Q: What does r2SCAN give for PtFe2Ti3 (space group No. 123)?
A: The elastic constant C33 is 343.1 GPa, the elastic constant C44 is 73.86 GPa, the Poisson's ratio (Hill average) is 0.312, the longitudinal speed of sound in a polycrystal is 5.942 km/s, the transverse speed of sound in a polycrystal is 3.104 km/s and the elastic Debye temperature is 432.6 K.

Task: estimate the rev-vdW-DF2 result for H2FeO2 (space group C2/m) (remark: not the ground state).
Answer: volume 8 Å³/atom
Experimentally, H2FeO2 (Cmcm) has a volume of 7.45 Å³/atom (diffraction).